Formula	Symmetry	System	Theory	Result	expt.
orthorhombic YLaO$_3$	-	at p = 3 GPa	PET-OMAD-S (machine-learned potential)	volume 15 A^3/atom	-
BeHgSi2P4	I-4	-	DFT-PBEsol	Debye temperature from elastic constants 438.7 K	-
tetragonal Al$_3$Ni$_2$Pt	P4/mmm	-	PET-OMat-S (machine-learned potential)	E$_{form}$ -0.7 eV per atom	-
tetragonal ZnTiZr$_2$	P4/mmm	-	DFT-PBEsol	density of electronic states g(E) within roughly 0.2 eV on either side of the Fermi level 1.032 states/eV per atom; avg. Fermi velocity v$_F$ 2.707 10⁵ m/s; G$_{VRH}$ 39.75 GPa; Hill Young's modulus E$_H$ 106.2 GPa; C$_{11}$ 149.6 GPa; C$_{12}$ 74.00 GPa	-
monoclinic KHS	P2$_1$/m	-1.2% (001) biaxial strain	PET-OMAD-S (machine-learned potential)	ΔE vs. the undeformed cell 0.824 meV per atom; direction-averaged in-plane stress σ$_{ip}$ (positive for tension) -0.509 GPa	-
tetragonal ZrGeO$_4$	I4$_1$/amd	-	DFT-PBEsol	Debye temperature from elastic constants 582.0 K	-
orthorhombic RbH$_2$I	Pmmn	-	DFT (LDA)	m$_h$* (harmonic average over directions) 1.802 m_0	-
monoclinic Be$_2$Si$_2$PSb$_3$	C2	-	r2SCAN-L	volume 22 A^3/atom	-
orthorhombic Ba$_2$GeSe$_4$	Ama2	-2.4% (001) biaxial strain	DFT-PBEsol	volume 30 A^3/atom	unstrained Ba2GeSe4 (P21/m): volume 30.72 Å³/atom (diffraction)
monoclinic Zn$_3$Mg$_3$S$_2$Te$_3$Se	Cm	+2% axial strain in the [010] direction	GAM	ΔE vs. the undeformed cell 1.736 meV per atom; uniaxial normal stress (compression negative) 1.034 GPa	-
rhombohedral B$_5$P$_3$AsSb	R3m	-	DFT-PBEsol	volume 13 A^3/atom	-
orthorhombic GeO	Pmn2$_1$	-	r2SCANh	calculated band-gap energy 2.1 eV	-